r2SCAN+rVV10 predicts that trigonal PtS4Sn in P3m1 (-2% (0001) biaxial strain) has a calculated smallest direct gap of 1.862 eV.

GW (G0W0@HSE06) gives tetragonal mercurous fluoride in I4/mmm a calculated smallest direct gap of 4.676 eV.

optB86b-vdW predicts that triclinic C6H2Ga2Cl2O4 in P-1 has a calculated smallest direct gap of 1.470 eV.

r2SCAN gives orthorhombic tin telluride in Pnma a calculated smallest direct gap of 0.846 eV. In experiments on SnTe (NaCl type, Fm-3m), the band gap is 0.18 eV (at L).

LDA (VWN) predicts that hexagonal krypton in P63/mmc (at p = 2 GPa) has a calculated smallest direct gap of 6.834 eV. Measurements on Kr (Fm-3m) at ambient pressure find a band gap of 11.59 eV.

HSE06+D3 gives rhombohedral Hf2Se6Zr in R-3 a calculated smallest direct gap of 1.868 eV.

HSE06+D3(BJ) gives rhombohedral MgS3Sn in R-3 a calculated smallest direct gap of 2.583 eV.

PBEsol+U gives orthorhombic calcium iodide in Pnma a calculated smallest direct gap of 3.468 eV.

BLYP gives Ge2S5 in C2/m a calculated smallest direct gap of 1.498 eV.

HSE06 predicts that In4PAsSb2 in I-42m has a calculated smallest direct gap of 0.356 eV.

GW (G0W0@PBEsol) predicts that rhombohedral Ge2H2O3 in R-3 has a calculated smallest direct gap of 7.434 eV and a median of the energy distribution of optical transitions of 12.97 eV.

HSE06+D3 gives Hf4Se5S3 in Pm (Pm order with 33% unlike pairs) a calculated smallest direct gap of 1.226 eV and a relative energy vs. the Pm ordering with 54% heteroatomic pairs of -0.898 meV atom⁻¹.

HSE06+D3 gives rhombohedral ordered Sb2S0.5Se1.5Te in R3m (-3% (0001) biaxial strain) a calculated smallest direct gap of 0.717 eV, a hole effective mass (harmonic mean over directions) of 3.171 m_0, a strain energy per atom of 16.12 meV atom⁻¹ and an average of the two in-plane principal stresses (tension taken as positive) of -3.121 GPa.

r2SCAN+D3(BJ)-ATM gives monoclinic AlLu2O6Sc in C2/m (uniaxial strain ε = -3% along [010]) a calculated smallest direct gap of 4.426 eV.

HSE06 gives tetragonal ordered Sc0.5Ga0.25Al0.25N in I-4 (+3% strain along [110], no Poisson relaxation) a calculated smallest direct gap of 4.135 eV.

PBEsol0 gives monoclinic ordered Al0.5Ga0.5Se in Cm a calculated smallest direct gap of 2.968 eV.

LC-ωPBE predicts that Pb3HgS4 in P-43m has a calculated smallest direct gap of 6.137 eV.

HSE06+D3 predicts that Zr2TiS2Se4 in P3m1 has a calculated smallest direct gap of 0.834 eV.

HSE06 gives tetragonal Pb2SSnTe2 in I4/mmm a calculated smallest direct gap of 0.584 eV.

HSE06 predicts that trigonal La2S2Te in P-3m1 has a calculated smallest direct gap of 3.057 eV.

DSH gives Ba2La2O5 in P4/mmm (on the lattice of Ba2Y2O5) a calculated smallest direct gap of 4.098 eV.

HSE06 predicts that monoclinic ordered Ga0.4Al0.6N in C2/m has a calculated smallest direct gap of 4.219 eV. Experimentally, Ga0.4Al0.6N (alloy, wurtzite, P63mc) has a band gap of 4.72 eV (film, 295 K, optical transmission).

DD-r2SCANH gives rhombohedral ordered Sc0.25Al0.75N in R3m (-0.75% (11-20) biaxial strain) a calculated smallest direct gap of 5.099 eV.

DD-r2SCANH gives NaCuSe in Cmme a calculated smallest direct gap of 3.796 eV and a median of the energy distribution of optical transitions of 6.607 eV.